First-principles data

Sr2NiPd (space group P63/mmc)
functional: r²SCAN
remark: doubtful: two programs disagree under PBEsol
unit-cell parameter c: 15.90 Å

Ba6O8Zr (space group Fm-3m), sheared by +4.5% between the [110] and [001] axes
functional: HSE
theoretical minimum direct band gap: 4.001 eV
strain energy: 5.416 meV atom⁻¹
shearing stress: 1.881 GPa

Co3CrS4 (space group P-43m), biaxial ε∥ = +2%, (001) plane
functional: r²SCAN
mass per unit volume: 4.390 g/cm3
average nearest-neighbor distance: 2.169 Å
minimum first-shell distance around Co: 2.198 Å
distance from Co to its farthest first-shell neighbor: 2.200 Å
relative change in the (001) interplanar spacing: -1.092 %

GaInN2 (space group P-3m1), in the InAlN2 lattice
functional: HISS
theoretical minimum direct band gap: 2.794 eV
hole eff. mass (directional harmonic avg.): 0.572 mₑ
lab value: In0.5Ga0.5N (alloy, wurtzite, P63mc): band gap 1.75 eV (film, 295 K, optical absorption)